Simulation summary

Compound & Space group & Case & Method & Remark & Result & lab value \\
\hline
Y2Ni4Ge2SbAs & Amm2 & - & MS-B86bl & - & DOS within ~0.4 eV of E$_F$ 0.468 states/eV per atom & - \\
Ca$_3$LaFe$_4$C$_4$ & I4mm & under biaxial strain of -1.5% in the (100) plane, other dimensions fixed & r²SCAN & - & DOS within ~0.4 eV of E$_F$ 0.740 states/eV per atom; energy relative to the unstrained structure 4.493 meV per atom; avg. in-plane stress (+ = tension) -2.892 GPa & - \\
HfZrMo$_4$ & F$\bar{4}$3m & - & SG4 & - & DOS within ~0.4 eV of E$_F$ 0.591 states/eV per atom & - \\
ZrTi$_2$CuCd$_2$ & I4/mmm & at the lattice parameters of ZrTi$_2$CuIn$_2$ & r2SCAN+D3(BJ)-ATM & - & DOS within ~0.4 eV of E$_F$ 0.759 states/eV per atom; spin polarisation near the Fermi level 13.19 %; largest local magnetic moment (spin contribution) 1.130 μ_B & - \\
ScAgGa & Cmcm & - & optPBE-vdW & - & DOS within ~0.4 eV of E$_F$ 0.720 states/eV per atom & - \\
VPd$_2$Zn & Cmmm & - & r²SCAN & - & DOS within ~0.4 eV of E$_F$ 0.647 states/eV per atom & - \\
MoCuAl & P4/nmm & - & vdW-DF-cx & - & DOS within ~0.4 eV of E$_F$ 0.423 states/eV per atom & - \\
Nb8AsP7 & Cmm2 & at 12 GPa & GGA-PBEsol & - & DOS within ~0.4 eV of E$_F$ 0.224 states/eV per atom & - \\
Mn$_2$FePb & P4/mmm & - & GGA-PBEsol & - & DOS within ~0.4 eV of E$_F$ 0.904 states/eV per atom; spin polarisation near the Fermi level -25.03 %; largest local magnetic moment (spin contribution) 2.902 μ_B & - \\
Ga$_3$AsBi$_2$ & Cmc2$_1$ & at the lattice parameters of Ga$_3$AsSb$_2$ & TASK & - & DOS within ~0.4 eV of E$_F$ 0.022 states/eV per atom & - \\
Mg$_2$PtAuGa & C2/c & - & HSEsol & - & DOS within ~0.4 eV of E$_F$ 0.251 states/eV per atom; highest Γ-point phonon frequency of the simulation cell 289.8 cm-1 & - \\
BaCdCu$_2$Hg & F222 & - & r²SCAN & - & DOS within ~0.4 eV of E$_F$ 0.509 states/eV per atom; highest Γ-point phonon frequency of the simulation cell 169.8 cm-1 & - \\
cubic spinel MgV$_2$O$_4$ & - & +1% (001) biaxial strain & optB88-vdW & not the ground state & DOS within ~0.4 eV of E$_F$ 0.622 states/eV per atom; spin polarisation near the Fermi level 78.88 %; largest local magnetic moment (spin contribution) 1.758 μ_B & MgV2O4 (Fd-3m): ordered moment = 0.47 μB (for V, the component along c, at a low temperature, by neutron diffraction, on a single crystal) \\
Ta$_3$W$_3$Li$_4$ & Amm2 & - & GGA-PBEsol & - & DOS within ~0.4 eV of E$_F$ 0.815 states/eV per atom; highest Γ-point phonon frequency of the simulation cell 416.5 cm-1 & - \\
Zr$_2$MnCo$_6$Sn$_3$ & Immm & - & GGA-PBEsol & - & DOS within ~0.4 eV of E$_F$ 0.553 states/eV per atom; spin polarisation near the Fermi level 3.34 %; polycrystalline shear modulus in the Voigt-Reuss-Hill approximation 82.51 GPa; VRH Young's modulus 214.1 GPa; largest local magnetic moment (spin contribution) 3.319 μ_B; Poisson's ratio (Voigt–Reuss–Hill average) 0.297 & - \\
ZrSe & P4/nmm & - & r2SCAN+D3(BJ) & - & DOS within ~0.4 eV of E$_F$ 0.555 states/eV per atom; highest Γ-point phonon frequency of the simulation cell 241.3 cm-1 & - \\
HfNbSi$_2$O$_7$ & C2 & - & rSCAN & - & DOS within ~0.4 eV of E$_F$ 0.271 states/eV per atom & - \\
EuSn$_2$ & P$\bar{3}$m1 & - & vdW-DF-cx+U & - & DOS within ~0.4 eV of E$_F$ 0.197 states/eV per atom; spin polarisation near the Fermi level 17.72 %; largest local magnetic moment (spin contribution) 6.751 μ_B & - \\
SrMgHfPt2 & F222 & - & r²SCAN & - & DOS within ~0.4 eV of E$_F$ 0.609 states/eV per atom; highest Γ-point phonon frequency of the simulation cell 301.6 cm-1 & - \\
Sc$_3$ZnAl$_2$ & P4/mmm & - & GGA-PBEsol & - & DOS within ~0.4 eV of E$_F$ 0.580 states/eV per atom & - \\
Na & P63/mmc & - & GGA-PBEsol & - & DOS within ~0.4 eV of E$_F$ 0.461 states/eV per atom; polycrystalline shear modulus in the Voigt-Reuss-Hill approximation 2.74 GPa; VRH Young's modulus 7.38 GPa; elastic constant C$_{11}$ 11.64 GPa; elastic constant C$_{12}$ 7.68 GPa; elastic constant C$_{13}$ 4.81 GPa & Na (Im-3m): shear modulus = 2.53 GPa; Na (bcc, Im-3m): Young's modulus = 6.8 GPa \\
CoRhSi4 & I422 & - & HSE & - & DOS within ~0.4 eV of E$_F$ 0.254 states/eV per atom; highest Γ-point phonon frequency of the simulation cell 446.4 cm-1; mixing energy relative to CoSi$_2$ and RhSi$_2$ in the I4/mcm structure 44.81 meV per atom & - \\
WRh$_3$ & P6$_3$/mmc & - & BEEF-vdW & - & DOS within ~0.4 eV of E$_F$ 0.766 states/eV per atom & - \\
HfTi$_5$Mo$_2$Ga$_4$ & C2/m & +2.4% (001) biaxial strain & optB88-vdW & - & DOS within ~0.4 eV of E$_F$ 0.668 states/eV per atom & - \\